Calculated properties

When a neutral H interstitial in BaTiO3 [Amm2] (30-atom cell, from the pure elements) is calculated with revPBE (remark: doubtful: it includes the strain energy of another functional's geometry), the defect formation energy is 1.3 eV.
When 2H-SiGe (10-10) (16.9 Å film, hydrogen-capped) is calculated with DFT-PBEsol, the theoretical smallest direct gap is 0.542 eV.
We ran DFT-PBE on a Bi dopant on a Si site in NiSi2 [Fm-3m, cubic] (1 in 16) and found that its lattice constant a is 5.551 Å, its mean distance from the doped site to its 4 nearest neighbours is 2.547 Å and its change in volume per atom is 6.040 %.
We ran PET-OMat-S (machine-learned potential) on a neutral Ta vacancy defect (site 1 of 3) in Ta3Al5 [P4/mmm, tetragonal] (32-atom cell, Ta-rich) and found that its defect formation energy is 1.6 eV.
Experimentally, Co3Sn2S2 (R-3m) has a volume of 15.54 Å³/atom (diffraction). We ran SevenNet-l3i5 (machine-learned potential) on shandite Co3Sn2S2 and found that its volume is 16 Å³/atom.
When HfTiSi4 [Amm2, orthorhombic] is calculated with MACE-MPA-0 (machine-learned potential), the lowest optical phonon at the zone centre (negative if imaginary) is 131.2 cm⁻¹.
When GeSi2N4 [P21/m] is calculated with GFN1-xTB (tight binding), the volume is 12 Å³/atom.
We ran DFT-PBEsol on a sheet of TaMoS4 and found that its work function is 6.0 eV.
When the (11-20) surface of ScGa3C3 [P-6m2] (8.6 Å film) is calculated with DFT-PBEsol, the electron affinity is 3.7 eV.
We ran PBE+D3(BJ) on neutral interstitial C in Ge7C [P-43m, cubic] (32-atom cell) and found that its density of states within about 0.4 eV of the Fermi level is 0.223 states/eV per atom.
We ran r²SCAN+rVV10 on Co3NiSi4 [R3, rhombohedral] and found that its density of states within about 0.4 eV of the Fermi level is 0.333 states/eV per atom.
We ran revPBE on CuCdHfSnO6 [R3, rhombohedral] (remark: doubtful: it includes the strain energy of another functional's geometry) and found that its energy of mixing from CuCdSn2O6 and CuCdHf2O6 in the R3 structure is 9.772 meV/atom.
When a neutral interstitial C atom in hcp Ag (36-atom cell) is calculated with DFT-PBEsol, the largest shift of a host atom is 0.108 Å.
When Cu substituting for Ni in LiNiGa2 [Fm-3m] (1 in 8) is calculated with DFT-r2SCAN, the density of states within about 0.4 eV of the Fermi level is 0.236 states/eV per atom.
We ran SevenNet-0 (machine-learned potential) on ScIn3O6 [R3, rhombohedral] and found that its volume is 13 Å³/atom.
We ran DFT-r2SCAN on ZrWN2 [P-6, hexagonal] (remark: doubtful) and found that its energy of formation is -1.2 eV/atom.
When Co2GaAl2 (11-20) [P3m1, trigonal] (6.0 Å film) is calculated with DFT-PBEsol, the mean distance to the nearest neighbour is 2.376 Å, the distance between the film's outermost nuclei is 4.063 Å and the shortest distance between two atoms is 2.317 Å.
When a neutral Se-on-Te antisite in HfSeTe [P3m1] (27-atom cell, from the pure elements) is calculated with r²SCAN+D3(BJ), the defect formation energy is -0.9 eV.
We ran DFT-PBEsol on CsRbSe (100) [P4/nmm, tetragonal] (5.7 Å film) and found that its surface energy is 0.2 J/m2.
When BeGeAs2 (11-20) [R3m, rhombohedral] (7.6 Å film) is calculated with DFT-PBEsol, the ionization energy is 5.0 eV.
Experimentally, WS2 (R3m) has an ionisation energy of 5.74 eV (film, 1 layer). We ran LDA+SOC on a sheet of rhombohedral WS2 (2 layers) (remark: doubtful) and found that its ionization energy is 5.5 eV.
When PtSeTe (11-20) [P3m1, trigonal] (3.9 Å film) is calculated with DFT-PBE, the ionization energy is 4.2 eV.
We ran DFT-r2SCAN on CaCd2C3N6 (010) [C2/m, monoclinic] (10.7 Å film) and found that its electron affinity is 2.6 eV.
When Fe2Co3PtNi2 [R3m, rhombohedral] is calculated with PET-OMat-S (machine-learned potential), the volume is 12 Å³/atom.